- Si2CSn in Pmm2, at 4.5 GPa: r2SCAN (remark: doubtful) unit-cell edge length a 4.086 angstrom, shortest C nearest-neighbour distance 1.933 angstrom
- MgV$_{2}$P$_{2}$O$_{10}$ in C2/m, No. 12, uniaxially strained by -1% along [010]: HSE06 unit-cell edge length a 8.887 angstrom, length of lattice vector b 6.298 angstrom, c lattice constant 6.339 angstrom, ρ 3.320 g/cc, mean nearest-neighbor separation 1.579 angstrom, shortest V nearest-neighbour distance 1.596 angstrom
- Au$_{2}$GaPb$_{2}$ in Cmc2$_{1}$, No. 36: r2SCAN unit-cell edge length a 4.321 angstrom, length of lattice vector b 13.69 angstrom, c lattice constant 8.723 angstrom, ρ 11.30 g/cc, mean nearest-neighbor separation 2.720 angstrom, shortest Ga nearest-neighbour distance 2.599 angstrom
- Ge$_{5}$S$_{2}$Se$_{2}$Te in C2/m, No. 12: r2SCAN unit-cell edge length a 12.62 angstrom, length of lattice vector b 5.653 angstrom, c lattice constant 8.916 angstrom, ρ 5.203 g/cc, mean nearest-neighbor separation 2.550 angstrom, interaxial angle β in the conventional cell 134.3 deg
- C$_{6}$H$_{15}$Cl$_{3}$CuN$_{2}$O in Pna2$_{1}$, No. 33, under 1 GPa pressure: rVV10 unit-cell edge length a 15.79 angstrom, length of lattice vector b 7.394 angstrom, c lattice constant 8.837 angstrom, ρ 1.939 g/cc, mean nearest-neighbor separation 1.240 angstrom, shortest O nearest-neighbour distance 0.997 angstrom [expt.: C6H15Cl3CuN2O (Pna21): a = 15.847, b = 7.682, c = 8.976 Å (93 K, diffraction, on the paper's own axes)]
- Ga$_{2}$Al$_{4}$N$_{3}$P$_{3}$ in Cm, No. 8, (100) in-plane biaxial strain of -1%: HSE06 unit-cell edge length a 18.26 angstrom, length of lattice vector b 3.452 angstrom, c lattice constant 5.638 angstrom, ρ 3.574 g/cc, mean nearest-neighbor separation 2.015 angstrom, shortest Al nearest-neighbour distance 1.873 angstrom
- RuCo$_{3}$Ni$_{3}$ in R3m, No. 160, (0001) in-plane biaxial strain of +0.75%: r2SCAN unit-cell edge length a 2.546 angstrom, c lattice constant 42.64 angstrom, ρ 9.448 g/cc, mean nearest-neighbor separation 2.477 angstrom, shortest Ni nearest-neighbour distance 2.464 angstrom, d$_{max}$ from Ni to its first coordination shell 2.546 angstrom
- V$_{8}$CrMo$_{3}$ in C2/m, No. 12, (100) in-plane biaxial strain of +0.5%: r2SCAN unit-cell edge length a 8.701 angstrom, length of lattice vector b 6.069 angstrom, c lattice constant 6.612 angstrom, ρ 7.536 g/cc, mean nearest-neighbor separation 2.551 angstrom, shortest V nearest-neighbour distance 2.525 angstrom
- InBi2Se4 in R-3m: r²SCAN+rVV10 unit-cell edge length a 4.148 angstrom, c lattice constant 38.99 angstrom, ρ 7.275 g/cc, mean nearest-neighbor separation 2.869 angstrom
- CH$_{6}$N$_{4}$O$_{4}$ in P2$_{1}$/c, No. 14, under 6 GPa pressure: HSE06+D3 unit-cell edge length a 3.361 angstrom, length of lattice vector b 13.11 angstrom, c lattice constant 10.31 angstrom, ρ 2.075 g/cc, mean nearest-neighbor separation 1.121 angstrom, shortest O nearest-neighbour distance 1.245 angstrom [expt.: CH6N4O4 (P21/c): a = 3.701, b = 13.875 Å (single crystal, 296 K, single-crystal X-ray diffraction, on the paper's own axes)]
- Pb$_{4}$Ge$_{3}$Sn in Amm2, No. 38, under 1 GPa pressure: r2SCAN unit-cell edge length a 4.467 angstrom, length of lattice vector b 9.023 angstrom, c lattice constant 12.96 angstrom, ρ 7.407 g/cc, mean nearest-neighbor separation 2.686 angstrom
- Sc$_{3}$CAs in Cmcm, No. 63: r2SCAN unit-cell edge length a 3.566 angstrom, length of lattice vector b 11.22 angstrom, c lattice constant 8.657 angstrom, ρ 4.252 g/cc, mean nearest-neighbor separation 2.391 angstrom
- HgBr$_{2}$ in Cmc2$_{1}$, No. 36: r²SCAN+D3(BJ) (remark: doubtful) unit-cell edge length a 4.496 angstrom, mean nearest-neighbor separation 2.500 angstrom [expt.: a = 4.628, b = 6.802, c = 12.476 Å (on the paper's own axes)]
- Ba$_{2}$Cu$_{2}$AsSbF$_{2}$ in P4mm, No. 99, (001) in-plane biaxial strain of -1.2%: r2SCAN unit-cell edge length a 4.274 angstrom, c lattice constant 9.421 angstrom, ρ 6.140 g/cc, mean nearest-neighbor separation 2.554 angstrom, shortest F nearest-neighbour distance 2.618 angstrom, d$_{max}$ from F to its first coordination shell 2.657 angstrom
- BaSrCa$_{2}$Te$_{8}$ in P422, No. 89: HSE06 unit-cell edge length a 6.980 angstrom, c lattice constant 8.395 angstrom, ρ 5.383 g/cc, mean nearest-neighbor separation 2.988 angstrom
- PuF$_{3}$ in P6$_{3}$/mmc, No. 194: PBEsol unit-cell edge length a 4.070 angstrom, c lattice constant 7.110 angstrom, ρ 9.800 g/cc, mean nearest-neighbor separation 2.342 angstrom [expt.: a = 4.095, c = 7.254 Å (LaF3 type (tysonite)), density = 9.488 g/cm³]
- MoGa$_{2}$ in P6$_{2}$22, No. 180, (0001) in-plane biaxial strain of -0.75%: r2SCAN unit-cell edge length a 5.264 angstrom, c lattice constant 13.24 angstrom, ρ 7.381 g/cc, mean nearest-neighbor separation 2.644 angstrom, shortest Ga nearest-neighbour distance 2.644 angstrom, d$_{max}$ from Ga to its first coordination shell 3.104 angstrom
- Cr$_{7}$Ge in Pm-3, No. 200: r2SCAN unit-cell edge length a 4.535 angstrom, ρ 7.775 g/cc, d$_{max}$ from Cr to its first coordination shell 2.777 angstrom
- LaAgSeSO$_{8}$ in P3m1, No. 156: HSE06 unit-cell edge length a 5.375 angstrom, c lattice constant 7.676 angstrom, ρ 4.200 g/cc, mean nearest-neighbor separation 1.711 angstrom, shortest S nearest-neighbour distance 1.468 angstrom, d$_{max}$ from S to its first coordination shell 1.475 angstrom
- Sc$_{2}$InO in R-3m, No. 166, under 3 GPa pressure: r2SCAN unit-cell edge length a 3.254 angstrom, c lattice constant 21.48 angstrom, ρ 5.583 g/cc, mean nearest-neighbor separation 2.428 angstrom, shortest Sc nearest-neighbour distance 2.224 angstrom, d$_{max}$ from Sc to its first coordination shell 2.224 angstrom
- AgCu$_{4}$CoSn$_{2}$ in Pmm2, No. 25, (010) in-plane biaxial strain of -2%: r2SCAN unit-cell edge length a 4.224 angstrom, length of lattice vector b 5.878 angstrom, c lattice constant 4.777 angstrom, ρ 9.218 g/cc, mean nearest-neighbor separation 2.634 angstrom, shortest Sn nearest-neighbour distance 2.649 angstrom
- C$_{8}$H$_{12}$S$_{4}$ in P-1, No. 2, under 1 GPa pressure: HSE06+D3 unit-cell edge length a 6.421 angstrom, length of lattice vector b 6.471 angstrom, c lattice constant 6.882 angstrom, ρ 1.569 g/cc, mean nearest-neighbor separation 1.247 angstrom, shortest S nearest-neighbour distance 1.356 angstrom
- monoclinic YNbO$_{4}$: HSE06 unit-cell edge length a 7.035 angstrom, length of lattice vector b 10.97 angstrom, c lattice constant 5.066 angstrom, ρ 5.574 g/cc, mean nearest-neighbor separation 1.943 angstrom, interaxial angle β in the conventional cell 131.4 deg [expt.: a = 7.645, b = 10.999, c = 5.317 Å (structure refinement by Weitzel & Schröcke, on the paper's own axes), density = 5.57 g/cm³ (β-fergusonite, calculated from cell)]
- NiZnAs in F-43m, No. 216: PBEsol unit-cell edge length a 5.603 angstrom, ρ 7.513 g/cc, mean nearest-neighbor separation 2.426 angstrom
- Pt$_{5}$Se$_{9}$Te in Cm, No. 8, uniaxially strained by -2.4% along [001]: r²SCAN+D3(BJ) unit-cell edge length a 12.44 angstrom, length of lattice vector b 3.797 angstrom, c lattice constant 13.70 angstrom, ρ 9.484 g/cc, mean nearest-neighbor separation 2.517 angstrom, shortest Pt nearest-neighbour distance 2.501 angstrom
- Ge13SiC2 in Cm, -2% uniaxial strain along [001]: r2SCAN unit-cell edge length a 25.74 angstrom, length of lattice vector b 3.833 angstrom, c lattice constant 6.462 angstrom, ρ 5.354 g/cc, mean nearest-neighbor separation 2.228 angstrom, shortest Si nearest-neighbour distance 2.323 angstrom
- Mg$_{3}$Au$_{2}$Zn in Cmmm, No. 65: r2SCAN unit-cell edge length a 4.480 angstrom, length of lattice vector b 13.51 angstrom, c lattice constant 3.432 angstrom, ρ 8.506 g/cc, mean nearest-neighbor separation 2.799 angstrom
- Ba$_{2}$Sr$_{2}$PbGeS$_{8}$ in Pm, No. 6: HSE06 unit-cell edge length a 7.002 angstrom, length of lattice vector b 6.923 angstrom, c lattice constant 8.561 angstrom, ρ 4.144 g/cc, mean nearest-neighbor separation 2.542 angstrom, interaxial angle β in the conventional cell 107.8 deg
- Sr$_{3}$Mg$_{2}$P$_{4}$ in C2/m, No. 12: r2SCAN unit-cell edge length a 16.02 angstrom, length of lattice vector b 4.337 angstrom, c lattice constant 6.847 angstrom, ρ 3.275 g/cc, mean nearest-neighbor separation 2.668 angstrom, interaxial angle β in the conventional cell 111.9 deg
- Sc4Pd4SnPb in P4/m: r2SCAN unit-cell edge length a 7.620 angstrom, c lattice constant 3.323 angstrom, ρ 8.017 g/cc, mean nearest-neighbor separation 2.804 angstrom
- CaLa$_{2}$Zn$_{6}$ in P6/mmm, No. 191, uniaxially strained by -1.5% along [0001]: r2SCAN unit-cell edge length a 7.867 angstrom, c lattice constant 3.742 angstrom, ρ 5.880 g/cc, mean nearest-neighbor separation 2.795 angstrom, shortest Ca nearest-neighbour distance 3.188 angstrom, d$_{max}$ from Ca to its first coordination shell 3.188 angstrom
- C$_{8}$H$_{26}$Ga$_{2}$N$_{4}$ in P-1, No. 2: HSE06+D3 unit-cell edge length a 6.082 angstrom, length of lattice vector b 6.906 angstrom, c lattice constant 8.595 angstrom, ρ 1.569 g/cc, mean nearest-neighbor separation 1.175 angstrom